Computed values

We ran DFT-LDA on a 2D slab of ordered Mg₀.₅Cd₀.₅Cl₂ (remark: doubtful; without LO-TO splitting) and found that its highest Γ-point phonon frequency is 354 1/cm. We ran vdW-DF2 on PbZnSSe (P3m1, no. 156) (remark: without LO-TO splitting) and found that its highest Γ-point phonon frequency is 270 1/cm. When Fe₂CoPd (P2/m, no. 10) is calculated with EAM (force field) (remark: without LO-TO splitting), the highest Γ-point phonon frequency is 277 1/cm. When ZnSiN₂ (R3m, no. 160) is calculated with PET-OMat-S (machine-learned potential) (remark: without LO-TO splitting), the highest Γ-point phonon frequency is 984 1/cm. When Ca2GaTaO6 (I4/m) (on the lattice of Sr2GaTaO6) is calculated with DFT (PBEsol) (remark: without LO-TO splitting), the highest Γ-point phonon frequency is 791 1/cm. When TlAg₂I₃ (Cmcm, no. 63) (lattice fixed to that of CsAg₂I₃) is calculated with SevenNet-0 (machine-learned potential) (remark: without LO-TO splitting), the highest Γ-point phonon frequency is 135 1/cm. We ran r2SCAN meta-GGA on ThB₆ (Pm3̄m, no. 221) (+0.8% biaxial strain parallel to (001)) (remark: without LO-TO splitting) and found that its highest Γ-point phonon frequency is 1299 1/cm. We ran RPBE on rock-salt NbN (remark: without LO-TO splitting) and found that its highest Γ-point phonon frequency is 359 1/cm. We ran PET-OMAD-S (machine-learned potential) on PdPtSbPb (P3m1, no. 156) (remark: without LO-TO splitting) and found that its highest Γ-point phonon frequency is 188 1/cm. As measured, KTaO3 (Pm-3m) has a highest zone-centre phonon of 838 cm⁻¹ (cubic perovskite, 295 K, infrared reflectance). When KTaO₃ (Pm3̄m, no. 221) is calculated with PET-MAD-S 1.6 (machine-learned potential) (remark: without LO-TO splitting), the highest Γ-point phonon frequency is 487 1/cm. We ran MACE-MPA-0 (machine-learned potential) on tetragonal LaC₂ (I4/mmm, no. 139) (remark: without LO-TO splitting) and found that its highest Γ-point phonon frequency is 1669 1/cm. When ordered Mg₀.₂₅Zn₀.₇₅F₂ (Immm, no. 71) is calculated with MACE-MPA-0 (machine-learned potential) (remark: without LO-TO splitting), the highest Γ-point phonon frequency is 483 1/cm. When PbSnSeTe (R3m) (-1.2% biaxial strain in the (0001) plane) is calculated with DFT-LDA (remark: without LO-TO splitting), the highest Γ-point phonon frequency is 132 1/cm. When LiNbO₂ (P6₃/mmc, no. 194) (+3% (0001) biaxial strain, out-of-plane dimension fixed) is calculated with DFT (PBEsol) (remark: without LO-TO splitting), the highest Γ-point phonon frequency is 661 1/cm. When zinc-blende GeC (F-43m) is calculated with DFT-LDA (remark: without LO-TO splitting), the highest Γ-point phonon frequency is 674 1/cm. We ran PBE+D3(BJ) on ordered AlTe₀.₂₅Se₀.₅S₀.₂₅ (P3m1, no. 156) (lattice fixed to that of Ga₄TeSe₂S) (remark: without LO-TO splitting) and found that its highest Γ-point phonon frequency is 458 1/cm. In the lab, unstrained Se (P3221) shows a highest zone-centre phonon of 237 cm⁻¹ (Raman-active A1 mode). We ran PBE+D3(BJ) on Se (P3₁21, no. 152) (+1.2% [0001]/[112̄0] shear strain) (remark: without LO-TO splitting) and found that its highest Γ-point phonon frequency is 203 1/cm. When Ge (P63/mmc) is measured, the highest zone-centre phonon is 299 cm⁻¹ (4-layer polytype, powder, Raman). When hexagonal-diamond Ge (P63/mmc) is calculated with r2SCAN meta-GGA (remark: without LO-TO splitting), the highest Γ-point phonon frequency is 299 1/cm. When CuAu-ordered InGaSb2 (P-4m2) (+0.5% biaxial strain in the (001) plane) is calculated with CHGNet 0.3.0 (machine-learned potential) (remark: without LO-TO splitting), the highest Γ-point phonon frequency is 129 1/cm. We ran Tersoff (force field) on Si3Ge5 (Pmm2) (-0.75% biaxial strain in the (100) plane) (remark: without LO-TO splitting) and found that its highest Γ-point phonon frequency is 507 1/cm. We ran DFT (PBEsol) on BaFCl (P4/nmm, no. 129) (-1% biaxial strain parallel to (100)) (remark: without LO-TO splitting) and found that its highest Γ-point phonon frequency is 287 1/cm. We ran PET-OMat-S+D3(BJ) (machine-learned potential) on ordered GaAs₀.₇₅P₀.₂₅ (P4̄3m, no. 215) (lattice fixed to that of In₄As₃P) (remark: without LO-TO splitting) and found that its highest Γ-point phonon frequency is 245 1/cm. We ran PET-OMAD-S (machine-learned potential) on MgZnO2 (P-6m2) (+0.8% uniaxial strain along [0001]) (remark: without LO-TO splitting) and found that its highest Γ-point phonon frequency is 512 1/cm. Experimentally, Si0.5Ge0.5 (diamond-type random alloy, Fd-3m) has a highest zone-centre phonon of 490 cm⁻¹ (film, 300 K, Raman scattering). We ran GFN1-xTB (tight binding) on ordered Si₀.₅Ge₀.₅ (P6₃/mmc, no. 194) (+2.4% strain along the [112̄0] axis, no transverse cell relaxation) (remark: without LO-TO splitting) and found that its highest Γ-point phonon frequency is 376 1/cm. We ran MACE-MPA-0 (machine-learned potential) on hcp Ag (P63/mmc) (remark: without LO-TO splitting) and found that its highest Γ-point phonon frequency is 146 1/cm. As measured, unstrained InSb (zinc blende, F-43m) has a highest zone-centre phonon of 180 cm⁻¹ (Raman spectroscopy). We ran DFT (PBE) on InSb (P6₃mc, no. 186) (lattice fixed to that of GaSb) (remark: without LO-TO splitting) and found that its highest Γ-point phonon frequency is 214 1/cm. We ran MACE-MPA-0 (machine-learned potential) on SnWS₄ (Imma, no. 74) (remark: without LO-TO splitting) and found that its highest Γ-point phonon frequency is 311 1/cm. When Al2NP (R3m) (-0.75% biaxial strain in the (0001) plane) is calculated with CHGNet 0.3.0 (machine-learned potential) (remark: doubtful: it relaxed to a cell whose proportions differ from the given one's by over 8%; without LO-TO splitting), the highest Γ-point phonon frequency is 440 1/cm. When AuCuGa2O4 (P-6m2) is calculated with MACE-MPA-0 (machine-learned potential) (remark: without LO-TO splitting), the highest Γ-point phonon frequency is 638 1/cm. We ran RPBE on a 2D slab of SnSSe (remark: without LO-TO splitting) and found that its highest Γ-point phonon frequency is 307 1/cm. When orthorhombic CaCl2 (Pnnm) is calculated with DFT (PBEsol) (remark: without LO-TO splitting), the highest Γ-point phonon frequency is 247 1/cm. When AuScSe₂ (P3m1, no. 156) (+2.4% biaxial strain parallel to (112̄0)) is calculated with PET-OMAD-S (machine-learned potential) (remark: without LO-TO splitting), the highest Γ-point phonon frequency is 292 1/cm.